Calculated properties

According to DFT-r2SCAN, orthorhombic BaCl2 [Pnma] has a mean atomic volume of 29.6 Å³/atom. Experiment gives BaCl2 (Pnma) a volume of 29.24 Å³/atom (diffraction).
At the DFT-PBEsol level, tetragonal Co-Al compound CoAl3 [P4/mmm] shows a mean atomic volume of 13.9 Å³/atom.
At the PBE+U level, monoclinic scandium iron oxide (Sc3Fe2O7) [Cm] shows a formation energy of -2.94 eV per atom.
According to optB88-vdW, 2H-WSe2 [P63/mmc] has a lowest optical-branch frequency at the BZ center (negative for an imaginary mode) of 19.83 cm^-1.
According to DFT-PBEsol, monoclinic barium calcium magnesium arsenide (BaCaMg4As4) [P2/m] (-0.8% biaxial strain in the (001) plane) has a computed lowest direct band-gap energy E_dir of 1.116 eV.
At the PBE+D3(BJ) level, monoclinic HfSnP2I2 [Pm] shows a shortest P–neighbor distance in the first coordination shell of 2.547 Å and a maximum distance from P to its first-shell neighbors of 2.626 Å.
According to rev-vdW-DF2, cubic Y-Al compound YAl3 [Fm-3m] (remark: without LO-TO splitting) has a highest phonon wavenumber at q = 0 (without LO–TO splitting) of 240 cm^-1.
According to PET-OMat-S (machine-learned potential), tetragonal manganese nickel fluoride (Mn3NiF8) [P-42m] (remark: doubtful) has a lowest optical-branch frequency at the BZ center (negative for an imaginary mode) of -84.85 cm^-1.
According to MACE-MPA-0 (machine-learned potential), rutile GeO2 (+1.6% biaxial strain in the (001) plane) has a mean atomic volume of 9.9 Å³/atom. Experimentally, unstrained GeO2 (P42/mnm) has a volume of 9.26 Å³/atom (diffraction).
At the rev-vdW-DF2 level, orthorhombic ordered Sn0.5Ge0.5O [Cmc21] (at 4.5 GPa) shows a hole conductivity effective mass (directional harmonic mean) of 1.054 m_0.
At the DFT (LDA) level, cubic rubidium vanadium niobium oxide (Rb2VNbO6) [Fm-3m] (on the lattice of Rb2TaNbO6) shows a computed energy gap of 0.49 eV.
According to CHGNet 0.3.0 (machine-learned potential), tetragonal lead gadolinium vanadium oxide (PbGdV2O5) [P4/mmm] has a mean atomic volume of 13.6 Å³/atom.
According to DFT-PBEsol, monoclinic TaAsO [P21/c] has a DOS within ~0.4 eV of EF of 0.419 states/eV per atom.
At the DFT-r2SCAN level, orthorhombic K-Au compound K2Au3 [Immm] (+1.2% biaxial strain in the (001) plane) shows a maximum distance from K to its first-shell neighbors of 3.927 Å and a perpendicular strain ε⊥ along the (001) normal of -0.829 %.
At the GW (G₀W₀@PBEsol) level, rhombohedral aluminum indium gallium sulfide (AlInGa2S6) [R3] (+3% uniaxial strain along [11-20]) shows a computed lowest direct band-gap energy E_dir of 2.001 eV.
According to SevenNet-0 (machine-learned potential), rock-salt NbC [Fm-3m] (+1.6% biaxial strain in the (001) plane, other dimensions held) (remark: without LO-TO splitting) has a highest phonon wavenumber at q = 0 (without LO–TO splitting) of 389 cm^-1. As measured, unstrained NbC (Fm-3m) has a zone-centre TO phonon of 17 THz (zone-centre optical mode, TO and LO not distinguished).
At the PET-OMat-S (machine-learned potential) level, orthorhombic Ag-Cu-In compound Ag3Cu3In2 [Pmm2] (-2% uniaxial strain along [100]) (remark: doubtful: it relaxed to a cell whose proportions differ from the given one's by over 8%) shows a mean atomic volume of 17.8 Å³/atom.
At the PW91 level, AlBN2 [Cm] (+0.5% biaxial strain in the (001) plane) (remark: doubtful) shows a hole conductivity effective mass (directional harmonic mean) of 0.976 m_0.
According to SevenNet-l3i5 (machine-learned potential), tetragonal EuPd2PAs [P4mm] (remark: without LO-TO splitting) has a highest phonon wavenumber at q = 0 (without LO–TO splitting) of 291 cm^-1.
At the DFT-PBE level, tetragonal GeTiO3 [P4mm] shows a mean atomic volume of 13.2 Å³/atom.
According to MACE-MPA-0+D3(BJ) (machine-learned potential), orthorhombic magnesium tin selenide (Mg2SnSe3) [Immm] has a G_Hill of 29.96 GPa, a VRH Young's modulus of 77.30 GPa, a νH of 0.290, a vL (polycrystal) of 4.516 km s⁻¹, a transverse wave speed cT in a polycrystalline solid of 2.456 km s⁻¹ and a Debye temperature from elastic constants of 288.9 K.
According to DFT-r2SCAN, hexagonal Co-Cu compound CoCu [P-6m2] (+2% uniaxial strain along [11-20], other dimensions held) has a computed energy gap of 0.00 eV.
At the SevenNet-0 (machine-learned potential) level, rhombohedral titanium bismuth manganese oxide (TiBiMn2O6) [R3] shows a mean atomic volume of 12.3 Å³/atom.
At the mBJ level, rhombohedral ZrGe2N4 [R3m] shows a hole conductivity effective mass (directional harmonic mean) of 0.761 m_0.